DFT results

[PBEsol+D3(BJ)] Cl4Sr (100) (space group P-1), thickness t = 10.2 Å (remark: doubtful: it includes the strain energy of another functional's geometry): surface energy = 0.27 J/m²
[GGA-PBEsol] 6R-S2Ta: density of states within about 0.4 eV of the Fermi level = 0.514 states/eV per atom
[DFT-LDA] antiperovskite Ca3SnO (space group Pm-3m), C substituting for O, 1 in 8 (remark: doubtful: the moment doesn't fit the electron count, so bands are partly filled on this k-mesh): calculated gap between filled and empty levels = 0.000 eV
[DFT-LDA] ReSSe (space group I-4m2): calculated widest gap near the Fermi level = 0.320 eV, calculated gap between filled and empty levels = 0.320 eV [measured: ReSSe (alloy, P-1): optical gap 1.39 eV (exciton peak in optical absorption)]
[r²SCAN] Ba2YB2O6Cl (space group P21/m), neutral O vacancy (site 3 of 4), 48-atom cell, from the pure elements: defect formation energy = 6.66 eV
[DD-RSH-CAM] MgO7Zn6 (space group I-4m2): calculated widest gap near the Fermi level = 4.230 eV, calculated gap between filled and empty levels = 4.230 eV
[GGA-PBEsol] ordered LaIn0.5Ga0.5 (110) (space group Fm-3m), thickness t = 16.2 Å: calculated band gap = 0.00 eV
[HSE] Cs3FO4S (space group P-43m), neutral O_i, supercell size: 36 atoms (remark: doubtful: differences from other cells or methods may come from unequal k-meshes, smearings or other settings): largest spin moment on one atom = 1.422 μB
[r²SCAN] Mo3N2 (space group C2/c), neutral Mo_i, supercell size: 30 atoms: largest shift of a host atom = 2.052 Å
[GGA-PBEsol] La2O3 (space group R-3c), (0001) surface, 5.1 Å film: electron affinity = 1.04 eV [measured: La2O3 (P-3m1): electron affinity 1.9 eV]
[HISS] In3RhSc3Sn2 (10-10) (space group P-62m), thickness t = 12.7 Å: work function = 3.85 eV
[DFT-LDA] ordered In0.25Al0.75P0.25As0.75 (space group P3m1), neutral Al_In, supercell size: 32 atoms: calculated widest gap near the Fermi level = 1.178 eV, calculated gap between filled and empty levels = 1.178 eV
[r²SCAN] ScZrCu4Ga2 (space group P-6m2), (11-20) surface, 4.2 Å film: mean distance to the nearest neighbour = 2.597 Å, distance between the film's outermost nuclei = 2.689 Å, shortest distance between two atoms = 2.580 Å
[r²SCAN] Al3CuPd2 (11-20) (space group P-3m1), thickness t = 8.5 Å: mean distance to the nearest neighbour = 2.554 Å, distance between the film's outermost nuclei = 6.474 Å, shortest distance between two atoms = 2.512 Å
[PBEsol+D3] InSSb3Te5 (space group Cm), atomically thin sheet, layer count 1: calculated smallest direct gap = 0.625 eV
[HSE] MnTi4Zr (110) (space group C2/m), thickness t = 7.8 Å (remark: doubtful: the cells may differ in a second way, such as a distortion that only some of them made, so their differences needn't come from the stated change): density of states within about 0.2 eV of the Fermi level = 0.839 states/eV per atom
[r²SCAN] NiB4O7 (space group Cmcm): lattice constant a = 10.85 Å, lattice constant b = 6.341 Å, lattice constant c = 5.179 Å
[r2SCAN+SOC] β1-AlCu3 (space group Fm-3m), Hg_Al, site fraction 1/8: density of states within about 0.4 eV of the Fermi level = 0.261 states/eV per atom
[HSE] InPSr (100) (space group P4/nmm), thickness t = 8.6 Å (remark: doubtful): work function = 3.41 eV
[GGA-PBEsol] BiO3Sr (11-20) (space group R-3), thickness t = 12.2 Å: surface energy = 0.57 J/m²
[r²SCAN] Y4SbP2Bi (space group P4/mmm): energy of formation = -1.45 eV per atom
[SCAN+rVV10] Mo2NbW3 (space group P4/mmm), neutral V_Mo, 24-atom supercell, referenced to the pure elements (remark: doubtful: it includes the strain energy of another functional's geometry): defect formation energy = 3.92 eV
[MS-PBEl] LaCuNiGe2 (space group Cmme): density of states within about 0.4 eV of the Fermi level = 0.427 states/eV per atom
[GGA-PBEsol] AuNb2 (space group Fmmm): bulk modulus = 193 GPa
[SevenNet-0 (machine-learned potential)] Cs3K3Te2SSe3 (space group R3): shear modulus (Hill average) = 3.70 GPa, Young's modulus (Hill average) = 9.57 GPa, highest zone-centre vibration of the computed cell = 383.5 cm⁻¹, energy of mixing from CsKTeSe and CsKSSe in the P3m1 structure = 1.706 meV/atom, Poisson's ratio (Hill average) = 0.291, longitudinal speed of sound in a polycrystal = 1.937 km/s
[GGA-PBEsol] ordered Hf0.5ZrTi0.5N (010) (space group Amm2), thickness t = 7.6 Å: work function = 3.38 eV
[GGA-PBEsol] LiNaTe (100) (space group P4/nmm), thickness t = 9.0 Å: electron affinity = 2.50 eV
[mBEEF] GeVZr (001) (space group I4/mmm), thickness t = 14.4 Å: density of states within about 0.2 eV of the Fermi level = 0.531 states/eV per atom
[rev-vdW-DF2] Ag2F5 (space group C2/c), (100) surface, 13.5 Å film: density of states within about 0.2 eV of the Fermi level = 0.383 states/eV per atom
[r²SCAN] Ag15InSn4 (space group P4/mmm), neutral Sn_Ag (site 4 of 6), supercell size: 40 atoms: mean outward shift of the defect site's first shell of neighbours = 0.060 Å, largest shift of a host atom = 0.117 Å
[DFT-LDA] TiSi2C3 (space group P3m1), (11-20) surface, 9.4 Å film: electron affinity = 4.21 eV
[HSE] BaSrMgS2I2 (space group I4mm): elastic Debye temperature = 214.2 K